DFT results

## BiPO4 (bismuth phosphate) [Cmcm], (1 0 0) slab, 10.5 Å thick film
GGA-PBEsol results
conduction band minimum below the vacuum level: 4.24 eV

## GdO (gadolinium monoxide) [F-43m], (1 1 0) slab, 7.6 Å thick film
MACE-MPA-0 (machine-learned potential) results
remark: not the ground state
surface energy σ: 0.57 J/m^2

## wurtzite indium phosphide [P63mc], (11-20) slab, 4.2 Å thick film
GGA-PBE results
VBM depth below vacuum: 5.60 eV
measured: InP (F-43m): ionisation energy = 5.85 eV

## Pd2Au3, (100) film, about 8 Å thick ({211} on the underlying cubic axes), with Co for the outermost Pd
GGA-PBEsol results
work function φ: 4.75 eV

## WHfSe4 [P1]
r2SCAN+D3(BJ) results
density: 8.397 g/cm³
average nearest-neighbor distance: 2.571 Å
average nearest-neighbor distance around Hf (CN = 6): 2.648 Å

## CdZnSe2 [P3m1], (11-20) surface, 10.5 Å film
GGA-PBE results
surface energy σ: 0.21 J/m^2

## SnGeSi2O8 [P1]
PBEsol0 results
calculated band gap: 5.51 eV

## wurtzite ZnO [P63mc], neutral H interstitial, 36-atom cell, Zn-rich
GGA-PBEsol results
E_f: 0.99 eV

## NaLiTaNbO6 [R3]
GGA-PBE results
formation energy: -2.62 eV/atom

## Sc2InN3 [C2/m], (100) surface, 13.6 Å film
LDA results
calculated band gap: 0.69 eV

## MoCrAl [I4mm], (1 1 0) slab, 6.5 Å thick film
SevenNet-l3i5 (machine-learned potential) results
surface energy σ: 1.92 J/m^2

## ferroelectric lithium niobate [R3c], (11-20) slab, 5.1 Å thick film
HSE06@PBE results
calculated band gap: 5.51 eV
measured: bulk LiNbO3 (R3c): optical gap = 3.85 eV (optical absorption)